{"formula": "IrFeBi2O8", "sg": "Cmmm", "xc": "DFT (LDA)", "computed energy band gap [eV]": 0.0}
{"formula": "In4Ga2P5As", "sg": "P3m1", "case": "uniaxially strained by +4.5% along [1-100], zero transverse strain", "xc": "TM", "remark": "doubtful: the gap is so narrow that the bands may be crossed or inverted", "computed energy band gap [eV]": 0.1}
{"formula": "Y2ScRu9", "sg": "R-3m", "xc": "DFT-PBEsol", "computed energy band gap [eV]": 0.0}
{"formula": "Mg2CuAl", "sg": "P63/mmc", "xc": "hybrid DFT (HSE06)", "computed energy band gap [eV]": 0.0}
{"formula": "Na5InF8", "sg": "C2/m", "xc": "hybrid DFT (HSE06)", "computed energy band gap [eV]": 6.7}
{"formula": "cinnabar-type CdTe", "xc": "ωB97X", "remark": "doubtful", "computed energy band gap [eV]": 5.5, "lab value": "CdTe (sphalerite, F-43m): band gap 1.5 eV (at Γ)"}
{"formula": "Mn2Ga5", "sg": "P4/mbm", "xc": "hybrid DFT (HSE06)", "computed energy band gap [eV]": 0.0}
{"formula": "Ga2SbP", "sg": "Pmc21", "case": "constrained to the Ga2AsP lattice", "xc": "GW (G0W0@HSE06)", "computed energy band gap [eV]": 1.2}
{"formula": "α-Ga2O3", "sg": "R-3c", "case": "+2.25% shear strain between [0001] and [11-20]", "xc": "DFT-PBEsol", "computed energy band gap [eV]": 2.7, "lab value": "unstrained Ga2O3 (α, corundum, R-3c): band gap 5.1 eV"}
{"formula": "Rb2K2Cd2SnSi", "sg": "Amm2", "xc": "hybrid DFT (HSE06)", "computed energy band gap [eV]": 0.5}
{"formula": "NaHg2GaS4", "sg": "I-42m", "case": "+2.25% biaxial strain in the (001) plane", "xc": "DFT (LDA)", "computed energy band gap [eV]": 0.7}
{"formula": "BaRh3Zn2", "sg": "P6/mmm", "case": "(0001) plane strained biaxially by -2.4%", "xc": "vdW-DF-C09", "computed energy band gap [eV]": 0.0}
{"formula": "ZnMn2SnO6", "sg": "R3", "case": "ISPIN = 1", "xc": "LC-ωPBE", "remark": "doubtful", "computed energy band gap [eV]": 7.2}
{"formula": "FeCo2Sn", "sg": "P4/mmm", "case": "(001) plane strained biaxially by -0.8%", "xc": "DFT (LDA)", "computed energy band gap [eV]": 0.0}
{"formula": "MnFePtCo", "sg": "Imm2", "case": "uniaxial strain ε = -1.2% along [100]", "xc": "DFT (LDA)", "computed energy band gap [eV]": 0.0}
{"formula": "Ga5N3P2", "sg": "R3m", "case": "+3% biaxial strain in the (0001) plane, other dimensions held", "xc": "BLYP", "computed energy band gap [eV]": 0.0}
{"formula": "As5P3", "sg": "P1", "case": "P1 order with 58% unlike pairs", "xc": "HSE06+D3(BJ)", "computed energy band gap [eV]": 0.4}
{"formula": "Ba2TiRuO6", "sg": "P4/mmm", "case": "33% unlike-species pairs, P4/mmm ordering", "xc": "DFT (r2SCAN)", "computed energy band gap [eV]": 0.0}
{"formula": "Pb4Sn2S3Se3", "sg": "Cm", "xc": "HSE06@PBE", "remark": "doubtful: the gap is so narrow that the bands may be crossed or inverted", "computed energy band gap [eV]": 0.1}
{"formula": "Al2S3", "sg": "Cm", "case": "constrained to the Ga2S3 lattice", "xc": "Hartree-Fock", "computed energy band gap [eV]": 9.2, "lab value": "unstrained Al2S3 (P61): band gap 4.1 eV"}
{"formula": "Co3PtNi2", "sg": "P2/m", "case": "+1.5% uniaxial strain along [010]", "xc": "DFT (r2SCAN)", "computed energy band gap [eV]": 0.0}
{"formula": "stannite Cu2ZnGeS4", "sg": "I-42m", "case": "+3% uniaxial strain along [001]", "xc": "hybrid DFT (HSE06)", "computed energy band gap [eV]": 1.8, "lab value": "unstrained Cu2ZnGeS4 (stannite, I-42m): band gap 2.25 eV (300 K, direct)"}
{"formula": "K3Na2Br5", "sg": "I4/mmm", "xc": "HSEsol", "computed energy band gap [eV]": 5.2}
{"formula": "Sr2SnO4", "sg": "P42/ncm", "case": "+3.6% biaxial strain in the (001) plane", "xc": "LC-ωPBE", "computed energy band gap [eV]": 9.6, "lab value": "unstrained Sr2SnO4 (Cmce): optical gap 4.6 eV (roughly, at an unstated temperature, by optical absorption)"}